We ran DFT (PBE) on zinc-blende cadmium monosulfide in F-43m, cubic (-1.5% equibiaxial strain in (001)) and found that its lowest ω_opt(Γ) (< 0 if imaginary) is 219.2 cm⁻¹. When Sn6SSe5 in P2/m, monoclinic is calculated with DFT (PBE), the formation energy is -0.4 eV per atom. We ran DFT (r2SCAN) on a sheet of AlGaCdS4 (at the lattice parameters of AlGaMgS4) (remark: doubtful) and found that its workfunction is 6.7 eV. When SrCaC2O6 in Pmc2_1, orthorhombic (+2.25% equibiaxial strain in (001)) is calculated with DFT (r2SCAN), the lattice parameter a is 5.382 Å, the cell length b is 6.551 Å, the lattice constant c is 7.153 Å, the mass per unit volume is 3.262 g/cc, the mean distance to the closest neighbouring atom is 1.523 Å and the shortest Sr–X distance (X in the first shell) is 2.546 Å. Experiment gives SrCaC2O6 (Pmc21) a = 5.214, b = 6.43, c = 7.301 Å (diffraction, on the paper's own axes). When spinel zinc indate in Fd-3m, cubic (-0.5% equibiaxial strain in (001)) is calculated with MACE-MPA-0 (machine-learned potential), the mean atomic volume is 13 Å³/atom. We ran DFT (PBEsol) on HfTiO4 in I41md (+2.25% biaxial strain in the (001) plane, other dimensions held) and found that its average electron effective mass is 1.30 m_0. We ran DFT (r2SCAN) on Be5Sc in P6/mmm, hexagonal (remark: doubtful: it includes the strain energy of another functional's geometry) and found that its formation energy is -0.2 eV per atom. We ran SevenNet-l3i5 (machine-learned potential) on Nb4CN3 in Pm-3m, cubic and found that its lowest ω_opt(Γ) (< 0 if imaginary) is -49.47 cm⁻¹. When Rh2Bi in Fm-3m, cubic is calculated with DFT-LDA, the mean atomic volume is 19 Å³/atom. We ran DFT (PBEsol) on spinel MgNi2O4 and found that its formation energy is -1.4 eV per atom. When Ti3ZrO8 in Pm, monoclinic is calculated with DFT (r2SCAN), the theoretical minimum direct band gap is 3.602 eV. When AgCuSn in I4/mmm, tetragonal (uniaxial strain ∥ [110]: +2%, transverse dimensions constant) is calculated with DFT (r2SCAN), the mean distance to the closest neighbouring atom is 2.719 Å, the shortest Ag–X distance (X in the first shell) is 2.701 Å and the largest Ag–ligand distance in the first coordination shell is 3.019 Å.